Calculated properties

1. HfIr₂ [I4₁/amd]: r²SCAN+rVV10 magnetic moment 0.00 μ_B/atom
2. CuAu-type InGaAs₂: AMSET without the carriers' screening of phonons (r²SCAN's bands fitted to HSE06's, with spin-orbit coupling) polar optical phonon (POP) fraction of intrinsic hole scattering at 300 K 90 %, p-type power factor anisotropy at 300 K (AMSET, best-axis peak over worst-axis value at the same doping) 1.0, maximum p-type power factor along the best axis at 300 K from AMSET 17.0 μW/(cm K²), p-type conductivity at p = 10¹⁹ cm⁻³ and 300 K (AMSET) 203 S/cm, μ_p from AMSET at 300 K and 10¹⁹ holes/cm³ 127 cm2/V·s
3. CdGaSbS [Pmn2₁]: r²SCAN+rVV10 G 25 GPa, modulus of elasticity 65 GPa
4. Na2MgSnTe4 [I-42m]: r²SCAN+rVV10 mean atomic volume 30.6 Å3/atom
5. Ga₂Te₅ [I4/m]: G0W0 with spin-orbit coupling calculated band gap E_g 1.57 eV; vs lab value: Ga2Te5 (I4/m): smallest direct gap = 1.36 eV (film, optical absorption corrected for scattering)
6. K₃Zn₂F₇ [I4/mmm]: DFT-HSE06 calculated smallest valence-to-conduction band separation at the same k-point 7.98 eV
7. Ag₄HgGe₂S₇ [Cc]: r²SCAN+rVV10 G 13 GPa, modulus of elasticity 37 GPa
8. chalcopyrite MgSnAs2 [I-42d]: HSE06, on the structure from r²SCANh, of the electrons alone, at long wavelengths refractive index from the HSE06 hybrid functional 3.037, HSE06 birefringence 0.110
9. GeSi7 [P-43m]: r²SCAN with independent particles and G0W0's gap spread of the absorption onset energy E_onset between polarisations 0.00 eV, high-frequency dielectric constant ε_∞ in the independent-particle approximation 10.96, maximum theoretical power conversion efficiency (PCE) of a solar absorber layer 500 nm thick 6.6 %, abs. coeff. (589 nm) 0.27 per μm
10. Sc₅O₅N [C2/m]: DFT-r2SCAN minimum over directions of the r2SCAN phonon-limited resistivity ρ at 300 K 14.91 uOhm cm
11. Cu2InAlS4 [I-4]: r²SCANh calculated band gap E_g 1.94 eV
12. Fe₃Co₄Si [I4/mmm]: r²SCAN+DMFT at 600 K with a fixed double counting, paramagnetic, from the conductivity under 0.5 eV ħω_p (DMFT, σ(ω) integrated from 0 to 0.5 eV) 4.05 eV
13. Sr4Ta25O40 [P2/m]: DFT-r2SCAN compression modulus 200 GPa
14. Cu₂Al₂Te₃Se [C2]: DFT-HSE06 calculated smallest valence-to-conduction band separation at the same k-point 2.03 eV
15. Zr₄CuGe [P4/mcc], spin-orbit: if heavy: DFT-r2SCAN logarithmic average phonon frequency ω_log in r2SCAN, including any spin-orbit correction 12.9 meV, intrinsic London penetration depth from r²SCAN, with any correction for spin-orbit coupling 90 nm, clean-limit coherence length (r2SCAN, with any SOC correction) 21 nm, r2SCAN Fermi-surface spread of the superconducting gap Δ_k, including any spin-orbit correction 55 %, λ⟨ω²⟩ (r2SCAN, with any SOC correction) 229 meV²
16. Zn₃CrN₄ [Pmn2₁], (230) facet, spin-restricted: DFT-r2SCAN surface energy γ 1.13 J m-2
17. PaRhAl₅ [P4/mmm], (103) facet: DFT-r2SCAN work function 4.20 eV
18. LiFeSi₂O₆ [C2/c]: r²SCAN+U with the gap of HSE06, with independent particles Im(ñ) of the film at 193 nm 0.40, film refractive index at 193 nm 1.65
19. SrCaYBiO6 [P21], (010) surface: DFT-r2SCAN surface energy γ 1.25 J m-2
20. Ti₃GaC₄ [Pm3̄m]: anisotropic Eliashberg theory in r²SCAN anisotropic Eliashberg Tc with the r2SCAN functional (incl. SOC correction, if any) 1.2 K
21. BaTe₃ [P4̄2₁m]: DFT-HSE06 mean atomic volume 35.6 Å3/atom
22. KCuZnTe₂ [I4̄m2]: r²SCAN+rVV10 lowest optical phonon frequency ω_opt(Γ) -20 cm^-1, frequency of the highest optical mode at the Γ point (LO–TO splitting included) 195 cm^-1
23. MgMo3S4 [P-1]: DFT-r2SCAN electronic part of the relative permittivity at the r²SCAN level 11.49
24. AuPS4 [P-1], (101) surface: r²SCAN+rVV10 surface energy γ 0.12 J m-2